{"compound": "orthorhombic palladium monosilicide", "system": "+1.5% biaxial strain in (001), no Poisson relaxation", "measured": "unstrained PdSi (B31, Pnma): band gap = 0 eV (a metal, no gap)", "method": "GGA-PBE", "calculated band gap [eV]": 0.00}
{"compound": "magnesite (MgCO3)", "space_group": "R-3c", "method": "optB88-vdW", "calculated band gap [eV]": 4.99}
{"compound": "Zr₂TiMoSe₈", "space_group": "P2/m", "method": "PBE+D3(BJ)", "calculated band gap [eV]": 0.00}
{"compound": "Mo₃InSe₃", "space_group": "P6₃/m", "system": "+1.5% uniaxial deformation along [11-20]", "measured": "unstrained Mo3InSe3 (P63/m): band gap = 0 eV (a metal, no gap)", "method": "LAK", "calculated band gap [eV]": 0.00}
{"compound": "3C-silicon carbide", "system": "biaxially strained by -1% in the (111) plane", "measured": "unstrained SiC (3C, F-43m): band gap = 2.4 eV (300 K)", "method": "HSE06@PBE", "calculated band gap [eV]": 2.21}
{"compound": "ZrSSe", "system": "sheet", "method": "HSE", "calculated band gap [eV]": 1.29}
{"compound": "Hf₂SnSe₆", "space_group": "P-3m1", "method": "GW (G₀W₀@PBEsol)", "calculated band gap [eV]": 0.87}
{"compound": "Ge₂Y₂Te₅", "space_group": "P-3m1", "method": "rev-vdW-DF2", "calculated band gap [eV]": 0.92}
{"compound": "Ag₂Cu₃Se₄", "space_group": "P-43m", "method": "PBEsol+D3(BJ)", "calculated band gap [eV]": 0.00}
{"compound": "CuAg₂Sn", "space_group": "Fm-3m", "method": "LDA+SOC", "calculated band gap [eV]": 0.00}
{"compound": "cubic barium titanate", "space_group": "Pm-3m", "measured": "band gap = 3.41 eV (thermal gap from high-temperature equilibrium conductivity (above 600 C), conductivity minimum vs PO2)", "method": "GW (G₀W₀@PBE)", "calculated band gap [eV]": 2.92}
{"compound": "In₃BN₄", "space_group": "P3m1", "method": "DFT-LDA", "calculated band gap [eV]": 0.26}
{"compound": "In₃Ga₂AlN₆", "space_group": "Cm", "method": "HSE03", "calculated band gap [eV]": 1.60}
{"compound": "α-FeSO4", "space_group": "Cmcm", "system": "spins alternating (010) planes", "method": "revPBE", "calculated band gap [eV]": 0.20}
{"compound": "rock-salt indium nitride", "system": "at 12 GPa", "measured": "InN (P63mc) at ambient pressure: band gap = 0.7 eV (300 K, direct)", "method": "TPSS", "calculated band gap [eV]": 0.22}
{"compound": "SnGeSi₄N₈", "space_group": "Pm", "system": "biaxially strained by +1% in the (001) plane", "method": "HSE06@PBE", "calculated band gap [eV]": 3.94}
{"compound": "SnPb3Se2Te2", "space_group": "Pm", "method": "HSE06@PBE", "remark": "doubtful: the step to a band edge, which was taken from another method's bands, may not hold here", "calculated band gap [eV]": 0.70}
{"compound": "Mg₃Zn₅O₈", "space_group": "P3m1", "system": "P3m1 configuration, 12% heteroatomic pairs", "method": "mBJ", "calculated band gap [eV]": 2.92}
{"compound": "WAl₅", "space_group": "P6₃22", "system": "+0.8% uniaxial deformation along [0001]", "method": "DFT-LDA", "calculated band gap [eV]": 0.00}
{"compound": "bismuth tellurochloride", "space_group": "P6₃mc", "system": "+4.5% biaxial strain in (0001), no Poisson relaxation", "measured": "BiTeCl (P63mc): band gap = 0.77 eV (an absorption edge that doping may raise slightly, at 5 K, by infrared transmission, on thin flakes)", "method": "r2SCAN+D3(BJ)", "calculated band gap [eV]": 1.27}
{"compound": "MgSnGe₂Sb₄", "space_group": "Cm", "system": "+1.5% uniaxial deformation along [010]", "method": "DFT-LDA", "calculated band gap [eV]": 0.00}
{"compound": "K₃Cu₃As₂", "space_group": "R-3m", "system": "biaxially strained by +3% in the (0001) plane", "method": "HSEsol", "calculated band gap [eV]": 2.02}
{"compound": "InGa₂N₃", "space_group": "R3", "system": "biaxially strained by +1.2% in the (0001) plane", "method": "PBE0@PBE", "calculated band gap [eV]": 2.32}
{"compound": "InAlAsSb", "space_group": "P3m1", "method": "HSE", "calculated band gap [eV]": 0.47}